Calculated properties

[DFT-PBEsol] BaSrPtGa [R3m]: volume = 34.5 Å³/atom
[MACE-MPA-0 (machine-learned potential)] TiMnRhGe [F-43m] (remark: without LO-TO splitting): highest zone-center phonon frequency = 241 cm-1
[DFT-PBEsol] Cd2Mg3STe4 [R3m]: elastic constant C13 = 28.26 GPa, elastic constant C33 = 66.72 GPa, elastic constant C44 = 10.32 GPa, Poisson's ratio (Hill average) = 0.358, longitudinal speed of sound in a polycrystal = 3.598 km/s, transverse speed of sound in a polycrystal = 1.692 km/s
[DFT-PBEsol] K2CaGe2S4 [C2/m]: mean distance from Ge to its 3 nearest neighbours = 2.434 Å
[DFT-PBEsol] ε-Ti2N [P42/mnm], uniaxial strain ε = -0.75% along [110]: density of states within about 0.2 eV of the Fermi level = 0.481 states/eV per atom, energy relative to the unstrained cell = 0.859 meV/atom, uniaxial stress, positive in tension = -3.022 GPa
[DFT (LDA)] Cu2HgSnSe3Te [Cm], -1.5% biaxial strain in the (010) plane, other dimensions held: density of states within about 0.2 eV of the Fermi level = 0.071 states/eV per atom, energy relative to the unstrained cell = 4.864 meV/atom, mean in-plane stress, positive in tension = -2.216 GPa
[rev-vdW-DF2] Li3N [Pm-3m]: volume = 14.7 Å³/atom; vs experimental value: Li3N (P6/mmm): volume 11.36 Å³/atom (diffraction)
[DFT-PBEsol] Mg4TeS2Se [Pmm2]: formation energy = -1.19 eV/atom
[DFT-r2SCAN] Ti2SiMoC4 [P3m1]: density of states within about 0.2 eV of the Fermi level = 0.268 states/eV per atom
[DFT-HSE06] KGaC2O6 [R-3], cell parameters taken from KAlC2O6: calculated band gap = 6.01 eV
[DFT-PBEsol] Ag2SiS3 [Cc], at 4 GPa (remark: without LO-TO splitting): highest zone-center phonon frequency = 590 cm-1
[DFT-r2SCAN] Ag2SiS2Te [Imm2]: volume = 24.4 Å³/atom
[DFT-HSE06] Co2RhAl3 [P4/mmm]: calculated band gap = 0.00 eV
[G0W0+BSE] anatase (TiO2): refractive index at 589 nm with excitons = 2.457; vs experimental value: refractive index 2.554 (anatase, at 589 nm)
[MACE-MPA-0 (machine-learned potential)] In3Ga2As4Sb [R3m], biaxially strained by +1% in the (0001) plane: volume = 29.1 Å³/atom
[DD-r2SCANH] Na2InI3 [Immm]: calculated band gap = 3.68 eV
[PET-OMat-S (machine-learned potential)] Na2LaBiSe2S2 [P2/m]: formation energy = -1.26 eV/atom
[r2SCAN+D3(BJ)] BiTeBr [P63mc]: volume = 35.2 Å³/atom
[SevenNet-l3i5 (machine-learned potential)] Sn2GeSi9 [P3m1]: formation energy = 0.12 eV/atom
[DFT-r2SCAN] CuAgZnSiSTe3 [P1], biaxially strained by +0.8% in the (001) plane: lowest optical phonon at the zone centre (negative if imaginary) = 44.50 cm⁻¹
[DFT-r2SCAN] Cd3HgZn3Se7 [R3m]: lowest optical phonon at the zone centre (negative if imaginary) = 16.54 cm⁻¹, mean lattice thermal conductivity at 300 K = 1.652 W/(m K), lattice thermal conductivity across the c axis at 300 K = 2.030 W/(m K), mean lattice thermal conductivity at 300 K with a single isotope of each element = 1.683 W/(m K)
[DFT-r2SCAN] Au3AsTe4 [I-42m], biaxially strained by +0.75% in the (001) plane: lowest optical phonon at the zone centre (negative if imaginary) = 23.27 cm⁻¹
[BEEF-vdW] ScAl2N3 [I-4m2]: lowest optical phonon at the zone centre (negative if imaginary) = 213.9 cm⁻¹
[DFT (LDA)] V5Ir [Cmmm]: volume = 12.7 Å³/atom
[DFT-PBEsol] K3TaS4 [P-43m]: volume = 56.8 Å³/atom; vs experimental value: K3TaS4 (Pnma): volume 29.71 Å³/atom (293 K, diffraction)
[HISS+SOC] kesterite Cu2ZnSnSe4, at 6 gigapascals: calculated band gap = 1.28 eV; vs experimental value: Cu2ZnSnSe4 (I-4) at ambient pressure: band gap 1.04 eV
[MACE-MPA-0 (machine-learned potential)] LiLa2CuO2Se2 [P-4m2]: volume = 18.6 Å³/atom
[DFT-r2SCAN] rock-salt ZrN, biaxially strained by -3% in the (111) plane: phonon-limited resistivity at 300 K = 13.2 μΩ cm; vs experimental value: unstrained ZrN (cubic (A1), Fm-3m): resistivity 13.6 μΩ cm
[DFT-PBEsol] Nb4Au3 [P6/mmm] (remark: doubtful): density of states within about 0.2 eV of the Fermi level = 0.947 states/eV per atom
[DFT-r2SCAN] TaWN2 [Pmn21]: lattice constant a = 3.082 Å, lattice constant b = 5.164 Å, lattice constant c = 6.200 Å, density = 13.22 g/cm³, mean distance to the nearest neighbour = 1.974 Å
[r2SCAN+D3(BJ)] Bi4Te4I3Cl [Cm] (remark: without LO-TO splitting): highest zone-center phonon frequency = 169 cm-1
[DFT-r2SCAN] AuSn2Bi3 [Cc]: volume = 37.3 Å³/atom